Computed values

Q: What does GGA-PBEsol give for S substituting for O (site 4 of 5) in alpha-SrSiO3 (C2/c) (1 in 18)?
A: The calculated widest gap near the Fermi level is 4.120 eV and the calculated gap between filled and empty levels is 4.120 eV.

Task: estimate the HSE result for a neutral Al vacancy (site 3 of 3) in Sc3InAl3N7 (Cm) (42-atom cell) (remark: doubtful: the moment doesn't fit the electron count, so bands are partly filled on this k-mesh).
Answer: calculated widest gap near the Fermi level 2.149 eV, calculated gap between filled and empty levels 0.000 eV, net spin moment of the cell 2.75 μB and largest spin moment on one atom 0.458 μB

Q: What does HSE12 give for chalcopyrite-type ZnSnP₂?
A: The calculated widest gap near the Fermi level is 1.999 eV and the calculated gap between filled and empty levels is 1.999 eV.
In the lab, ZnSnP2 (I-42d) shows a band gap of 1.67 eV (295 K, band-to-band photoluminescence).

Task: estimate the HSE12 result for CuPS₃ (P4₂/mnm).
Answer: calculated widest gap near the Fermi level 2.730 eV and calculated gap between filled and empty levels 2.730 eV
Experimentally, CuPS3 (P42/mnm) has a band gap of 2.2 eV (298 K, UV-vis diffuse reflectance).

Task: estimate the HSE03 result for a neutral vacancy on the O sublattice (v(O)) (site 3 of 3) in KVS₂O₈ (C2/m) (36 atoms per supercell) (remark: doubtful).
Answer: calculated widest gap near the Fermi level 2.626 eV

Q: What does r²SCAN give for ScGa₃Al₃N₇ (Cm)?
A: The calculated widest gap near the Fermi level is 3.230 eV and the calculated gap between filled and empty levels is 3.230 eV.

Task: estimate the GGA-PBEsol result for a neutral Mn antisite on the Sn site (MnSn) in ZnMn₂SnO₆ (R3) (40 atoms per supercell).
Answer: calculated widest gap near the Fermi level 0.417 eV and calculated gap between filled and empty levels 0.100 eV

Q: What does HSE give for Pb incorporated on the Ba sublattice (PbBa) in BaSO₄ (Pnma) (1-in-8 replacement)?
A: The calculated widest gap near the Fermi level is 6.650 eV and the calculated gap between filled and empty levels is 6.650 eV.